DFT results

We ran DFT (PBEsol) on tetragonal NiCu₂Zn (space group P4/mmm, #123) ((001)-plane biaxial strain: +0.8%) and found that its V/N is 11.5 Å³/atom. Measurements on unstrained NiCu2Zn (P4/mmm) find a volume of 12.01 Å³/atom (diffraction). When orthorhombic Pb₂PdO₃ (space group Immm, #71) is calculated with DFT (PBE), the V/N is 16.1 Å³/atom. When tetragonal MnFePdNi (space group P4mm, #99) is calculated with DFT (r2SCAN), the V/N is 13.1 Å³/atom. We ran Stillinger-Weber (force field) on rhombohedral Cd₆HgTe₇ (space group R3m, #160) (under uniaxial strain of -3% in the [0001] direction) and found that its V/N is 33.5 Å³/atom.